palmierite-type strontium orthovanadate / revTPSS / average volume per atom 14.2 Å^3/atom; vs measured: volume 14.10 Å³/atom (diffraction)
BaSe3 (space group Aea2) / r²SCAN / average volume per atom 32.7 Å^3/atom; vs measured: BaSe3 (P-421m): volume 28.15 Å³/atom (diffraction)